First-principles data

* tin dioxide (SnO2) in I-42d: BEEF-vdW bulk elastic modulus 15 GPa; vs observed: SnO2 (rutile, P42/mnm): bulk modulus 218 GPa (K' fixed at 7)
* LaNiSnSi in Cmcm, +5.4% shear strain between [100] and [010]: PBEsol+DMFT largest lasting magnetic moment of any d shell in the paramagnetic regime 0.043 μ_B, max. instantaneous d moment 0.986 μ_B, quasiparticle mass renormalization 1.096
* Zn2ScPd3 in P4/mmm: LDA (VWN) density of states within about 0.2 eV of the Fermi energy 0.311 states/eV per atom
* CsLaPbF6 in P31c, 100% unlike-species pairs, P3 ordering: HSE06 hybrid DFT ΔEf -3.34 eV/atom
* Cu2SiSe3 in Cc, under biaxial strain of -1.6% in the (010) plane: r2SCAN meta-GGA lattice constant a 6.571 Å, unit-cell edge length b 11.88 Å, lattice parameter c 6.573 Å, density 5.352 g/cm3, average nearest-neighbor distance ⟨dNN⟩ 2.311 Å, minimum distance from Cu to its nearest neighbors 2.370 Å; vs observed: Cu2SiSe3 (Cc): a = 6.669, b = 11.797, c = 6.633 Å (single crystal, single-crystal X-ray diffraction, on the paper's own axes); unstrained Cu2SiSe3 (β, monoclinic, Cc): density 5.15 g/cm³
* YAuTe2 in R-3m: DFT (PBEsol) (remark: without LO-TO splitting) highest-frequency Γ mode without LO–TO splitting 144 cm⁻¹
* YNiO2 in P4/mmm, lattice fixed to that of LaNiO2: r2SCAN meta-GGA (remark: doubtful) bulk elastic modulus 100 GPa
* RuNi3Cu4 in Cmm2: r2SCAN meta-GGA density 9.604 g/cm3, average nearest-neighbor distance ⟨dNN⟩ 2.486 Å, lattice constant a 5.095 Å, unit-cell edge length b 7.063 Å, lattice parameter c 5.106 Å, average distance from the Ru site to its 12 nearest neighbors 2.541 Å
* Y2ScGaO6 in R-3: SevenNet-l3i5+D3(BJ) (machine-learned potential) ΔEf -3.15 eV/atom
* η-AuSn4 in Ccce: mBEEF density of states within about 0.2 eV of the Fermi energy 0.420 states/eV per atom
* OsAl2B2 in P4/mbm: HSE06 hybrid DFT second-order elastic constant C33 459.5 GPa, second-order elastic constant C44 65.93 GPa, Poisson's ratio (Hill) 0.272, isotropic aggregate VP 7.026 km/s, transverse sound velocity vt of the polycrystalline aggregate 3.932 km/s, θD from the mean sound velocity 598.3 K
* NbW in Cmmm: r2SCAN meta-GGA volume 16.8 A^3/atom
* ditungsten boride (W2B) in I4/mcm: HSE06 hybrid DFT volume 12.2 A^3/atom; vs observed: volume 12.26 Å³/atom (diffraction)
* Na5NpO6 in C2/m, +2.25% biaxial strain in (100), no Poisson relaxation: DFT (PBEsol) frequency of the lowest Γ-point optical mode (negative values denote imaginary frequencies) 47.60 cm⁻¹, direction-averaged optical dielectric constant 3.351, directionally averaged long-wavelength refractive index 1.831
* LaYCu2Si2 in P-3m1: SevenNet-0 (machine-learned potential) second-order elastic constant C44 33.66 GPa, Poisson's ratio (Hill) 0.342, isotropic aggregate VP 4.712 km/s, transverse sound velocity vt of the polycrystalline aggregate 2.311 km/s, θD from the mean sound velocity 284.6 K
* BaMn2PBi in I4mm: r2SCAN meta-GGA (remark: not the ground state; doubtful: it includes the strain energy of another functional's geometry) ΔEf -0.43 eV/atom
* In3GaTeSe2S in Cm, 0% unlike-species pairs, Cm ordering: HSE06+D3 density 5.070 g/cm3, average nearest-neighbor distance ⟨dNN⟩ 2.545 Å, lattice constant a 13.81 Å, unit-cell edge length b 7.994 Å, lattice parameter c 9.792 Å, lattice angle β of the conventional cell 117.5 deg
* Pd8Sn2Bi in C2/m: SevenNet-0 (machine-learned potential) Voigt–Reuss–Hill shear modulus 22.47 GPa, E_VRH 63.39 GPa, Poisson's ratio (Hill) 0.410, isotropic aggregate VP 3.625 km/s, transverse sound velocity vt of the polycrystalline aggregate 1.414 km/s, θD from the mean sound velocity 184.1 K
* AgCuPS4 in I-4, under biaxial strain of -1.5% in the (001) plane: r2SCAN meta-GGA volume 21.4 A^3/atom
* Mg2SnGeP4 in I-4: r2SCAN meta-GGA second-order elastic constant C13 55.02 GPa, second-order elastic constant C33 87.95 GPa, second-order elastic constant C44 45.93 GPa, Poisson's ratio (Hill) 0.292, isotropic aggregate VP 5.867 km/s, transverse sound velocity vt of the polycrystalline aggregate 3.178 km/s
* CuCoNiSn2 in P3m1: DFT (PBEsol) density of states within about 0.2 eV of the Fermi energy 0.551 states/eV per atom
* C36H30O6 in P-1: HSE06+D3 theoretical Eg^dir 1.851 eV
* Mg4Hg3Se3Te4 in R3m: DFT (PBEsol) ΔEf -0.64 eV/atom
* Hf4C2AsSe in P-6m2, under biaxial strain of -1.5% in the (0001) plane: DFT-LDA density of states within about 0.2 eV of the Fermi energy 0.307 states/eV per atom